DFT results

1. Ba2HfS2Se2 (I4/mmm), (100) surface, 9.8 Å film: HSE06 calculated band gap Eg 2.07 eV
2. Al2In3P2N2As (Pm): HSE06 calculated band gap Eg 0.00 eV
3. Bi2Si2O7 (C2/m): PBEsol calculated band gap Eg 2.30 eV
4. Al3NiCa3Si2 (P-62m): SCAN+rVV10 calculated band gap Eg 0.00 eV
5. NbPo2H (R3m): r²SCAN+D3(BJ) calculated band gap Eg 0.75 eV
6. ordered Sc0.4In0.4Ga0.2N (C2/m), (1 1 0)-oriented surface, 12.1 Å film: HSE06 calculated band gap Eg 1.59 eV
7. NiCdF4 (Cmmm), (1 0 0)-oriented surface, 10.4 Å film: HSE06 (remark: doubtful) calculated band gap Eg 4.53 eV
8. Mo8V3 (C2/m), (1 0 0)-oriented surface, 14.1 Å film: HSE06 calculated band gap Eg 0.00 eV
9. AgAuCa6 (I4/mmm), (1 0 0)-oriented surface, 7.8 Å film: HSE06 calculated band gap Eg 0.00 eV
10. Ta8Pd, (100) film, about 10 Å thick, with V for the outermost Ta: HSE06 calculated band gap Eg 0.00 eV
11. orthorhombic TlO4Cl (Pnma): PBEsol calculated band gap Eg 4.73 eV
12. Cu3Ag5 (C2/m), (1 0 0)-oriented surface, 13.5 Å film: HSE06 calculated band gap Eg 0.00 eV
13. TaNbGe (Pnma): HSE06 calculated band gap Eg 0.00 eV
14. Rb2Na3Br5 (C2/m): HSE12s calculated band gap Eg 5.18 eV
15. CrCa3N3 (Cmcm): LDA calculated band gap Eg 0.00 eV
16. SnNbTiHf (P4mm), (1 1 0)-oriented surface, 4.9 Å film: r²SCAN+SOC calculated band gap Eg 0.00 eV
17. Cs4Na4Tl4Bi3Sb (R3m): HSE06 calculated band gap Eg 0.61 eV
18. Y2HfN3 (P-3m1), (11-20) surface, 10.0 Å film: BEEF-vdW calculated band gap Eg 0.00 eV
19. InKBr3 (R3): HISS+SOC calculated band gap Eg 2.63 eV
20. RuIrO4 (I41md): MS-B86bl calculated band gap Eg 0.00 eV
21. ZrIn2Se3 (P21/m): HSE06 calculated band gap Eg 0.30 eV
22. ordered In0.375Ga0.125Al0.5Sb0.375As0.625 (Pm): GW (G₀W₀@r²SCAN) calculated band gap Eg 1.06 eV
23. Ni5Ge, (100) slab, about 11 Å thick: HSE06 calculated band gap Eg 0.00 eV
24. RuOsZr8 (P-1): r²SCAN+SOC calculated band gap Eg 0.00 eV
25. 6R-CaSi2 (R-3m), (11-20) surface, 7.7 Å film: HSE06 calculated band gap Eg 0.00 eV; vs experiment: bulk CaSi2 (6-layer polytype, R-3m): band gap 0 eV (metallic, no gap)
26. MnRh5In4 (P4/mmm), (101) surface, 12.4 Å film: PBEsol calculated band gap Eg 0.00 eV
27. CoZrHfAs (P21/m), (0 0 1)-oriented surface, 14.0 Å film: PBEsol calculated band gap Eg 0.00 eV
28. PtLa (Fm-3m): WC calculated band gap Eg 0.00 eV; vs experiment: PtLa (Cmcm): band gap 0 eV (a metal, no gap)
29. PdRhY2 (Fm-3m), (1 1 0)-oriented surface, 9.7 Å film: HSE06 calculated band gap Eg 0.00 eV
30. ordered Mo0.5W0.5O3 (P1): HSE06 calculated band gap Eg 2.81 eV
31. ZnNiCoTi (I-4m2): BEEF-vdW calculated band gap Eg 0.00 eV
32. Al4In8P6Sb3As3 (Cm): HSE12s+SOC calculated band gap Eg 0.54 eV